DFT results

Calculations on cubic CdTe (-1.2% uniaxial strain along [110]) with r2SCAN yield a mean atomic volume of 35 Å³/atom. As measured, unstrained CdTe (F-43m) has a volume of 34.01 Å³/atom (diffraction).
With PBE+D3(BJ), we obtain for 2H-WSe2 (space group P63/mmc) (-0.5% biaxial strain in the (0001) plane) a mean atomic volume of 20 Å³/atom. Experiment gives unstrained WSe2 (P63/mmc) a volume of 20.26 Å³/atom (diffraction).
Calculations on PdNiCuAg (space group Cm) with EAM (force field) yield a mean atomic volume of 14 Å³/atom.
With GFN1-xTB (tight binding), we obtain for IrRuNi6Si8 (iridium ruthenium nickel silicide) (space group Pm, No. 6) (remark: doubtful: it relaxed to a cell whose proportions differ from the given one's by over 8%) a mean atomic volume of 14 Å³/atom.
With PBE, we obtain for Zn2SSe (space group Ima2) a mean atomic volume of 22 Å³/atom.
With PBE, we obtain for SrAl2HfO6 (space group R32) a mean atomic volume of 10 Å³/atom.
With LDA, we obtain for CdZnSSe (space group P3m1) a mean atomic volume of 23 Å³/atom.
Calculations on BaSrCuO3 (barium strontium copper oxide) (space group C2/m, No. 12) (C2/m order with 44% unlike pairs) with PBE yield a mean atomic volume of 16 Å³/atom.
With CHGNet 0.3.0 (machine-learned potential), we obtain for Ge1 Te1 (space group F-43m, No. 216) a mean atomic volume of 37 Å³/atom. When Ge1 Te1 (Fm-3m) is measured, the volume is 27.16 Å³/atom (diffraction).
With MACE-MPA-0 (machine-learned potential), we obtain for L10 PtPd (-1.5% biaxial strain in the (001) plane) a mean atomic volume of 15 Å³/atom.
Calculations on ilmenite-type ZnGeO3 (space group R-3, No. 148) (+0.5% biaxial strain in the (10-10) plane) with rigid-ion Morse (force field) yield a mean atomic volume of 10 Å³/atom.
Calculations on L12-ordered PtFe3 with SevenNet-l3i5 (machine-learned potential) yield a mean atomic volume of 13 Å³/atom. Experimentally, it has a volume of 14.49 Å³/atom (diffraction).
Calculations on HfZrTiN3 (hafnium zirconium titanium nitride) (space group P3m1, No. 156) (+1.6% biaxial strain in the (0001) plane) with r2SCAN yield a mean atomic volume of 11 Å³/atom.
With MACE-MPA-0 (machine-learned potential), we obtain for SnCSi2O8 (space group C2) a mean atomic volume of 13 Å³/atom.
With r2SCAN, we obtain for tetragonal PbTiO3 (space group P4mm, No. 99) (at 8 GPa) a mean atomic volume of 12 Å³/atom. In the lab, PbTiO3 (P4mm) at ambient pressure shows a volume of 12.66 Å³/atom (90 K, diffraction).
With SevenNet-l3i5 (machine-learned potential), we obtain for cubic CaSnO3 a mean atomic volume of 13 Å³/atom. In the lab, it shows a volume of 12.28 Å³/atom (diffraction).
With PBE, we obtain for α-PbO2-type SnO2 (space group Pbcn, No. 60) a mean atomic volume of 12 Å³/atom. Experimentally, SnO2 (P42/mnm) has a volume of 11.92 Å³/atom (diffraction).
Calculations on TiTaC (space group P3m1) with SevenNet-l3i5 (machine-learned potential) yield a mean atomic volume of 14 Å³/atom.
With PET-OMAD-S (machine-learned potential), we obtain for cubic BaZrO3 (space group Pm-3m, No. 221) (+0.8% biaxial strain in the (110) plane) a mean atomic volume of 15 Å³/atom. In the lab, unstrained BaZrO3 (Pm-3m) shows a volume of 14.73 Å³/atom (diffraction).
Calculations on TaNbC2 (space group Pm) with PET-OMAD-S (machine-learned potential) yield a mean atomic volume of 12 Å³/atom.
With r2SCAN, we obtain for In2AsSb (space group P-4m2) a mean atomic volume of 25 Å³/atom.
Calculations on rock-salt GeSe (space group Fm-3m) (at 2 GPa) with PBEsol yield a mean atomic volume of 21 Å³/atom. Experimentally, GeSe (Pnma) at ambient pressure has a volume of 22.91 Å³/atom (diffraction).
With SevenNet-l3i5 (machine-learned potential), we obtain for Ti3InN4 (space group Pm-3m) a mean atomic volume of 11 Å³/atom.
With PET-OMat-S (machine-learned potential), we obtain for NbZr3N4 (space group Cmmm) a mean atomic volume of 12 Å³/atom.
Calculations on C1 Li2 Se3 (space group P63/mcm, No. 193) with r2SCAN yield a mean atomic volume of 19 Å³/atom.
With EAM (force field), we obtain for intermetallic FePd2PtNi4 (space group P4mm, No. 99) (+2.25% uniaxial strain along [001]) a mean atomic volume of 12 Å³/atom.
With PBE+D3(BJ), we obtain for Hf1 Pt1 S2 Se2 (space group P2/m, No. 10) a mean atomic volume of 21 Å³/atom.
Calculations on ZnS (zinc sulfide) (space group P3m1, No. 156) with Stillinger-Weber (force field) yield a mean atomic volume of 20 Å³/atom. When ZnS (P63mc) is measured, the volume is 19.81 Å³/atom (diffraction).
Calculations on CuGaCr4S8 (copper gallium chromium sulfide) (space group F-43m, No. 216) (+2% uniaxial strain along [111]) with PBE yield a mean atomic volume of 18 Å³/atom.
Calculations on ordered In0.5Ga0.5P (space group P3m1, No. 156) with PET-OMat-S (machine-learned potential) yield a mean atomic volume of 24 Å³/atom.
Calculations on Cl2 P2 V1 W1 (space group P-6m2, No. 187) with rev-vdW-DF2 yield a mean atomic volume of 17 Å³/atom.
With PBE+D3(BJ), we obtain for Al4TeSeS2 (space group P3m1) a mean atomic volume of 24 Å³/atom.